crystal  symmetry  method  volume per atom [Å3/atom]  expt.
AgZnPS4  Pna21  DFT-r2SCAN  20.9  volume = 20.59 Å³/atom (diffraction)
monoclinic BaPd(SeO3)2  C2/c, No. 15  DFT-r2SCAN  17.3  -